Calculated properties

| compound | space group | theory | remark | maximum zone-center phonon frequency (no LO-TO splitting) [cm-1] | experiment |
|---|---|---|---|---|---|
| BiGeO5Sc | C2/c, No. 15 | DFT (r2SCAN) | has imaginary modes; without LO-TO splitting | 800 | - |
| CaFeO14P4V | P1, No. 1 | r2SCAN+U | without LO-TO splitting | 1256 | - |
| CCaO3-IIIb | P-1, No. 2 | DFT (r2SCAN) | without LO-TO splitting | 1538 | CCaO3 (Pnma): highest zone-centre phonon = 1575 cm⁻¹ (298 K, Raman spectroscopy) |
| Ca2Cr2O7 | C2/m | r2SCAN+U | without LO-TO splitting | 888 | - |